When the (100) surface of TlSbF₆ (thallium hexafluoroantimonate) [#12] (11.4-Å-thick slab) is calculated with HSE12s, the calculated smallest valence-to-conduction band gap at the same k-point is 5.456 eV.
When AgScSe₂ [#19] is calculated with HISS, the calculated smallest valence-to-conduction band gap at the same k-point is 2.110 eV.
When the (100) surface of ordered Si₀.₅Sn₀.₅ [#53] (slab thickness 4.2 Å, H-passivated) is calculated with HSEsol+SOC, the calculated smallest valence-to-conduction band gap at the same k-point is 2.261 eV.
When the (100) surface of HPN2 [P212121] (9.3 Å film) is calculated with HSE06, the calculated smallest valence-to-conduction band gap at the same k-point is 3.458 eV.
When the (010) surface of MgCd3SSe3 [Cm] (4.2 Å film) is calculated with HSEsol, the calculated smallest valence-to-conduction band gap at the same k-point is 3.293 eV.
When a sheet of HfSeTe [Pm] (2 layers) is calculated with HSE06+D3(BJ) (remark: doubtful), the calculated smallest valence-to-conduction band gap at the same k-point is 0.358 eV.
We ran HSE06+D3 on In4Ga2Te3Se3 [Cm] and found that its calculated smallest valence-to-conduction band gap at the same k-point is 0.971 eV.
We ran optB86b-vdW on the (100) surface of ordered Si₀.₅Ge₀.₂₅Sn₀.₂₅ [#42] (slab thickness 12.1 Å, H-passivated) and found that its calculated smallest valence-to-conduction band gap at the same k-point is 1.011 eV.
We ran r²SCAN on the (001) surface of KAs [#19] (17.3-Å-thick slab) and found that its calculated smallest valence-to-conduction band gap at the same k-point is 1.143 eV.
When the (100) surface of Li₂RbF₃ [#71] (3.8-Å-thick slab) is calculated with HISS, the calculated smallest valence-to-conduction band gap at the same k-point is 8.434 eV.
We ran HSE06 on the (11-20) surface of CuSrAs [#194] (4.2-Å-thick slab) and found that its calculated smallest valence-to-conduction band gap at the same k-point is 1.604 eV.
When ordered InP₀.₄As₀.₆ [#119] is calculated with r²SCAN+D4, the calculated smallest valence-to-conduction band gap at the same k-point is 0.478 eV. In the lab, InP0.4As0.6 (alloy, F-43m) shows a band gap of 0.79 eV (film, 77 K, photoluminescence).
When the (110) surface of Al₂GeSe [#122] (4.1-Å-thick slab) is calculated with PBEsol, the calculated smallest valence-to-conduction band gap at the same k-point is 1.468 eV.
We ran HSE06 on the (110) surface of ScNaCs₂H₆ [#225] (6.3-Å-thick slab) and found that its calculated smallest valence-to-conduction band gap at the same k-point is 4.236 eV.
When the (11-20) surface of Pb₂MgSSe₂ [#156] (10.2-Å-thick slab) is calculated with SCAN+rVV10, the calculated smallest valence-to-conduction band gap at the same k-point is 1.671 eV.
We ran HSE06 on the (100) surface of Zn₃BeTe₄ [#121] (6.0-Å-thick slab) and found that its calculated smallest valence-to-conduction band gap at the same k-point is 1.373 eV.
When the (110) surface of Pb₂HgBr₄ [#12] (4.2-Å-thick slab) is calculated with HSE06, the calculated smallest valence-to-conduction band gap at the same k-point is 3.128 eV.
When the (101) surface of rutile tin dioxide (13.3-Å-thick slab) is calculated with HSE06, the calculated smallest valence-to-conduction band gap at the same k-point is 2.326 eV. As measured, bulk SnO2 (rutile, P42/mnm) has a band gap of 3.8 eV (powder, UV-vis-NIR diffuse reflectance).
We ran N12-SX on Cs3Bi2Cl9 [P321] and found that its calculated smallest valence-to-conduction band gap at the same k-point is 4.000 eV. In the lab, Cs3Bi2Cl9 (Pnma) shows a smallest direct gap of 4.42 eV (295 K, continuum onset).
We ran HSE06 on the (100) surface of In₂ScYN₄ [#119] (9.4-Å-thick slab) and found that its calculated smallest valence-to-conduction band gap at the same k-point is 2.089 eV.
When the (10-11) surface of Ca₂BaP₂ [#164] (3.6-Å-thick slab) is calculated with HSE06, the calculated smallest valence-to-conduction band gap at the same k-point is 2.118 eV.
We ran PBEsol on IrNaK₂H₆ [#225] and found that its calculated smallest valence-to-conduction band gap at the same k-point is 2.430 eV.
When AlGa₃InP₅ [#8] is calculated with HSE12, the calculated smallest valence-to-conduction band gap at the same k-point is 2.401 eV.
When a sheet of TlOCl (thallium oxychloride) [#59] (1 monolayer) is calculated with HSE06+D3, the calculated smallest valence-to-conduction band gap at the same k-point is 2.658 eV.
When a sheet of Ga₃In₅Te₄Se₄ [#8] (1 monolayer) is calculated with HSE12s, the calculated smallest valence-to-conduction band gap at the same k-point is 1.564 eV.
We ran r²SCAN on the (11-20) surface of Ga₂In₂P₃As [#156] (8.0-Å-thick slab) and found that its calculated smallest valence-to-conduction band gap at the same k-point is 1.881 eV.
When the (100) surface of Ga₂In₃AsSb₄ [#44] (6.7-Å-thick slab) is calculated with HSE06, the calculated smallest valence-to-conduction band gap at the same k-point is 0.756 eV.
When the (010) surface of TlGeI₃ [#62] (4.3-Å-thick slab) is calculated with r²SCAN, the calculated smallest valence-to-conduction band gap at the same k-point is 2.926 eV.
When a sheet of pyrophyllite dehydroxylate (Al₂Si₄O₁₁) (1 monolayer) is calculated with r²SCAN+D3(BJ), the calculated smallest valence-to-conduction band gap at the same k-point is 5.166 eV.
When the (001) surface of MoRb₂O₂S₂ [#15] (4.2-Å-thick slab) is calculated with LDA, the calculated smallest valence-to-conduction band gap at the same k-point is 2.590 eV.
We ran HSEsol on the (001) surface of SnGe₂ [#74] (slab thickness 6.0 Å, H-passivated) and found that its calculated smallest valence-to-conduction band gap at the same k-point is 1.365 eV.
When the (010) surface of Cs2LiSb [Cmcm] (17.5 Å film) is calculated with HISS, the calculated smallest valence-to-conduction band gap at the same k-point is 0.834 eV.